Simulation summary

When Al2Ga2Se3Te3 in P2/m is calculated with rev-vdW-DF2, the average volume per atom is 25.0 Å³/atom.

We ran PBEsol on MgHg<sub>2</sub>Te<sub>3</sub> in I4/mmm and found that its average volume per atom is 26.8 Å³/atom.

We ran HSE06 on Sr<sub>3</sub>AsClBr<sub>2</sub> in P4/mmm and found that its average volume per atom is 34.3 Å³/atom.

We ran r2SCAN on Ru<sub>2</sub>Cr in C2/m (-2.4% biaxial strain in the (001) plane) and found that its average volume per atom is 12.5 Å³/atom.

We ran PBEsol on Hf<sub>2</sub>RbCl<sub>6</sub> in P-31m and found that its average volume per atom is 27.9 Å³/atom.

We ran PBEsol on In<sub>2</sub>ScYN<sub>4</sub> in R3m (+2% biaxial strain in the (0001) plane) and found that its average volume per atom is 13.0 Å³/atom.

When GaRu<sub>3</sub>Ge<sub>2</sub> in P-6m2 is calculated with r2SCAN, the average volume per atom is 16.6 Å³/atom.

We ran HSE06+D3 on Mg3SiS2F6 in P-3m1 and found that its average volume per atom is 13.2 Å³/atom.

When Pb3Hg3S2Te4 in P4mm is calculated with r2SCAN, the average volume per atom is 29.9 Å³/atom.

When B2 W<sub>0.5</sub>Mo<sub>0.5</sub> (-1% biaxial strain in the (001) plane) is calculated with optB88-vdW, the average volume per atom is 15.7 Å³/atom.

When Au<sub>5</sub>W in P-62m (-1.2% biaxial strain in the (0001) plane) is calculated with EAM (force field), the average volume per atom is 17.2 Å³/atom.

We ran r2SCAN+D3(BJ) on C<sub>13</sub>H<sub>16</sub>Ru in P2<sub>1</sub>2<sub>1</sub>2<sub>1</sub> (remark: doubtful: the cell isn't fully relaxed) and found that its average volume per atom is 8.4 Å³/atom. In experiments on C13H16Ru (P212121), the volume is 8.90 Å³/atom (150 K, diffraction).

We ran LDA on CO2 in P42/mnm (at 1 GPa) and found that its average volume per atom is 10.9 Å³/atom. Experiment gives CO2 (Pa-3) at ambient pressure a volume of 14.82 Å³/atom (150 K, diffraction).

When C3H12GaN in R3m (at 6 GPa) is calculated with PET-MAD-S 1.6+D3(BJ) (machine-learned potential), the average volume per atom is 7.1 Å³/atom. When C3H12GaN (R3m) at ambient pressure is measured, the volume is 9.78 Å³/atom (150 K, diffraction).

We ran r2SCAN on GaAg in Pm-3m and found that its average volume per atom is 17.3 Å³/atom. In experiments on it, the volume is 15.94 Å³/atom (diffraction).

We ran PET-MAD-S 1.6 (machine-learned potential) on Sn<sub>4</sub>CdSe<sub>5</sub> in I4/m (at 3 GPa) and found that its average volume per atom is 25.2 Å³/atom.

When VSnTaS6 in Cm is calculated with r2SCAN+D3(BJ), the average volume per atom is 20.6 Å³/atom.

When Gd4PtHg2Ga in Pmmm is calculated with r2SCAN, the average volume per atom is 24.2 Å³/atom.

When Ni<sub>2</sub>Ca<sub>2</sub>O<sub>5</sub> in P4/mmm (+3.6% biaxial strain in the (110) plane) is calculated with SG4, the average volume per atom is 11.6 Å³/atom.

When Co<sub>2</sub>Au<sub>2</sub>TeO<sub>6</sub> in C2/m is calculated with PBEsol, the average volume per atom is 13.5 Å³/atom.

We ran PET-OMat-S (machine-learned potential) on InPdSr in P-62m and found that its average volume per atom is 25.5 Å³/atom.

When ZnSnPb<sub>2</sub>S<sub>4</sub> in Pm (at 4 GPa) is calculated with PBEsol, the average volume per atom is 23.9 Å³/atom.

We ran BLYP on LaSb in P4/mmm and found that its average volume per atom is 33.3 Å³/atom. In the lab, LaSb (Fm-3m) shows a volume of 34.35 Å³/atom (diffraction).

We ran GFN1-xTB (tight binding) on C<sub>3</sub>Si in Pmma (+3% biaxial strain in the (001) plane) and found that its average volume per atom is 8.6 Å³/atom.

When HfRuGe in Pnma (+1% biaxial strain in the (100) plane) is calculated with r2SCAN, the average volume per atom is 16.6 Å³/atom.

We ran LDA on PtFe<sub>2</sub>Cr in I-4m2 (remark: doubtful) and found that its average volume per atom is 11.6 Å³/atom.

When B2 PdCu in Pm-3m is calculated with MS2, the average volume per atom is 13.0 Å³/atom. In the lab, it shows a volume of 13.34 Å³/atom (diffraction).

When MgZnBiSbN4 in Pc (+2% biaxial strain in the (001) plane) is calculated with r2SCAN, the average volume per atom is 15.0 Å³/atom.

We ran rev-vdW-DF2 on SnO in Pmn21 (-1% biaxial strain in the (100) plane) and found that its average volume per atom is 18.7 Å³/atom. In experiments on unstrained SnO (P4/nmm), the volume is 18.13 Å³/atom (296 K, diffraction).

When In<sub>3</sub>Ca in Pm-3m is calculated with LDA, the average volume per atom is 23.6 Å³/atom.

When Au<sub>6</sub>TaMg in P4/mmm (-2.4% biaxial strain in the (100) plane) is calculated with r2SCAN, the average volume per atom is 17.5 Å³/atom.

We ran PBEsol on Co3Ag3Cu in Cm and found that its average volume per atom is 13.4 Å³/atom.